Calculated properties

Compound; Symmetry; Case; Theory; Remark; Theoretical band gap [eV]; lab value
In2Al3NP4; Cm, No. 8; biaxial ε_∥ = +1%, (010) plane; PBEsol; -; 0.5; -
YPb2TaO6; Amm2, No. 38; +4.5% axial strain in the [010] direction; PW91; -; 2.7; -
Al2SbAs; P-4m2; at 4 GPa; HSE06; -; 1.3; -
BaSrZr2O6; Pmm2, No. 25; biaxial ε_∥ = -1.5%, (001) plane; HSEsol; -; 4.8; -
HfNbW2Mo2; Imm2; -; r2SCAN; -; 0.0; -
Nb5Ge3; I4/mcm, No. 140; biaxial ε_∥ = +2%, (001) plane; SCAN; -; 0.0; unstrained Nb5Ge3 (I4/mcm): band gap = 0 eV (a metal, no gap)
Cs2NaI3; P-3m1, No. 164; -; HSE06@PBE; -; 4.6; -
2H-AlCuO2; P63/mmc; at 3 GPa; HSE06; -; 3.4; -
Y2Sc2GaN5; R3m; -3% biaxial strain in the (0001) plane, other dimensions held; PBEsol; -; 0.2; -
KCaI3; P4/mbm; -; HSE06@PBE; -; 4.5; -
TiCo2Al; P4/mmm, No. 123; -1.5% axial strain in the [001] direction; LDA; -; 0.0; -
Cs2PbO3; Cmc21; -; HSE06@PBE; -; 2.7; -
SnWSe4; P2/m, No. 10; at a pressure of 4 GPa; LDA; -; 0.0; -
Re3Se5Te; -; freestanding sheet; PBEsol; -; 0.0; -
BaMo2As2; I4/mmm, No. 139; in the unit cell of BaCr2As2; optB88-vdW; -; 0.0; -
PbZrO3; P4mm; -; r2SCANh; -; 3.2; -
BiAlO3; R3m, No. 160; -; WC; -; 0.7; -
Si3GeO8; Pmmm; -; LDA; -; 3.8; -
Rb2SnI6; Fm-3m; +2.4% biaxial strain in the (001) plane, other dimensions held; HSE06; -; 1.0; -
PbHg4S5; Imm2, No. 44; -; HSE06@PBE; -; 1.2; -
ordered RuGe0.25Si0.75; R3, No. 146; biaxial ε_∥ = +3.6%, (11-20) plane; r2SCAN0; doubtful: the step to a band edge, which was taken from another method's bands, may not hold here; 1.2; -
Cs2Ge2Cl3Br3; Cm, No. 8; +2.25% shear, axes [001] and [010]; PBE; -; 0.3; -
MoReS4; -; sheet, +1% uniaxial strain in its plane, at right angles to a shortest lattice vector; PBE; -; 0.0; -
ordered Hf0.125Ti0.875Si; Pm, No. 6; -; r2SCAN+SOC; -; 0.0; -
GeSe; -; freestanding sheet; PBEsol; -; 1.1; -
GaBNP; P-6m2, No. 187; -; PBE+D3(BJ); -; 0.7; -
SrHfO3; Cmcm, No. 63; -; HSE06@PBE; -; 5.7; SrHfO3 (cubic perovskite, Pm-3m): band gap = 6.1 eV
GeSi2; P3m1, No. 156; -1% axial strain in the [0001] direction; HSE06@PBE; -; 1.0; -
In3SbPAs; P3m1, No. 156; -; PBE0; -; 0.0; -
ordered InP0.6As0.4; Imm2, No. 44; -; PBE0+D4; -; 1.6; InP0.6As0.4 (alloy, F-43m): band gap = 0.93 eV (film, 4 K, photoluminescence)
SnSSe; -; sheet, -0.8% biaxial strain in its plane; PBEsol; -; 0.9; -
Al3GaO6; R3; -; LDA; -; 5.0; Al3GaO6 (alloy, R-3c): band gap = 7.88 eV (film, XPS energy-loss onset)